Computed values

Fe2Mn3Ni3 [Pmmm] / PET-OMat-S (machine-learned potential) / mean atomic volume 11.3 Å3/atom
Nd2ZnTiO6 [P4/mmm], P = 5 GPa / rigid-ion Morse (force field) / mean atomic volume 11.9 Å3/atom
MnFe3Pd2Pt2 [P4mm], -3.6% uniaxial strain along [001] / PBE / mean atomic volume 14.1 Å3/atom
FeNiS4 [P2/m], ε_[100] = +0.5%, uniaxial / MACE-MPA-0 (machine-learned potential) / mean atomic volume 14.0 Å3/atom
NaAgO2 [C2/m] / PBEsol / mean atomic volume 13.0 Å3/atom
MgSnSeTe [Ima2] / r2SCAN / mean atomic volume 28.6 Å3/atom
Ge2TiSnO6 [R3m] / PBEsol / mean atomic volume 12.8 Å3/atom
SiC [P63/mmc] / rev-vdW-DF2 / mean atomic volume 14.5 Å3/atom [experiment: SiC (R3m): volume = 10.36 Å³/atom (diffraction)]
ordered CoAl0.5Ga0.5 [Fm-3m] / PBEsol / mean atomic volume 11.3 Å3/atom
K2Li2AsBr [R3m] / LDA / mean atomic volume 30.3 Å3/atom
ordered Ge1.5Si1.5N4 [R-3m], ε_[0001] = +2.4%, uniaxial / PET-OMAD-S (machine-learned potential) / mean atomic volume 9.2 Å3/atom
calcium hydride [P4_2/mnm] / PET-OMat-S (machine-learned potential) / mean atomic volume 15.8 Å3/atom [experiment: CaH2 (Pnma): volume = 11.98 Å³/atom (diffraction)]
SnPbSi2O8 [Imm2], at 5 GPa / PET-OMat-S (machine-learned potential) / mean atomic volume 10.5 Å3/atom
Li2Sr6SbAsO12 [R-3], (11-20) biaxial strain, ε = -1.6% / r2SCAN / mean atomic volume 13.3 Å3/atom
ZnY2Se4 [I-42m] / PBE / mean atomic volume 28.1 Å3/atom
Eu2Al2GeS7 [P-42_1m] / PBE+U / mean atomic volume 25.0 Å3/atom
Mn3Pt [P63/mmc], +3% uniaxial strain along [1-100] / LDA / mean atomic volume 11.4 Å3/atom [experiment: unstrained Mn3Pt (Pm-3m): volume = 14.08 Å³/atom (diffraction)]
Li5AuCl6 [C2/m] / PET-MAD-S 1.6 (machine-learned potential) / mean atomic volume 18.6 Å3/atom
V3NiP4O16 [Pm] / PBE+U / mean atomic volume 11.8 Å3/atom
Ti2ZnSn [Pmmm], at 6 GPa / PBE / mean atomic volume 16.7 Å3/atom
NaHo4Co10P10 [I4/m] / PBE / mean atomic volume 13.7 Å3/atom
ReO3-type tungsten(VI) oxide, ε_[111] = -1.2%, uniaxial / MACE-MPA-0 (machine-learned potential) / mean atomic volume 14.3 Å3/atom [experiment: unstrained WO3 (P21/c): volume = 13.22 Å³/atom (diffraction)]
wurtzite lithium bromide / PBEsol / mean atomic volume 24.5 Å3/atom [experiment: LiBr (Fm-3m): volume = 20.81 Å³/atom (diffraction)]
Pb5SnS4Se2 [P1] / PET-OMat-S (machine-learned potential) / mean atomic volume 27.7 Å3/atom
ordered CsTlI1.5Cl1.5 [R3m], (0001) biaxial strain, ε = -1% / PBEsol / mean atomic volume 39.6 Å3/atom
GdGaO3 [R3c] / PBEsol / mean atomic volume 11.2 Å3/atom
Pb2CuTeO6 [I4/m] / r²SCAN+rVV10 / mean atomic volume 12.8 Å3/atom
Be5Au [F-43m] / CHGNet 0.3.0 (machine-learned potential) / mean atomic volume 9.6 Å3/atom [experiment: volume = 9.44 Å³/atom (diffraction)]
GeBiSb3Te7 [P3m1] / rev-vdW-DF2 / mean atomic volume 32.0 Å3/atom
beta-nickel monoaluminide, (001) biaxial strain, ε = -1% / PBE / mean atomic volume 12.1 Å3/atom [experiment: unstrained NiAl (Pm-3m): volume = 11.96 Å³/atom (diffraction)]
Ca2P [R-3m], (0001) biaxial strain, ε = -1.5% / PBE+D3(BJ) / mean atomic volume 32.1 Å3/atom
ScHf2TaO8 [I-4], (001) biaxial strain, ε = +1% / PET-OMat-S (machine-learned potential) / mean atomic volume 11.3 Å3/atom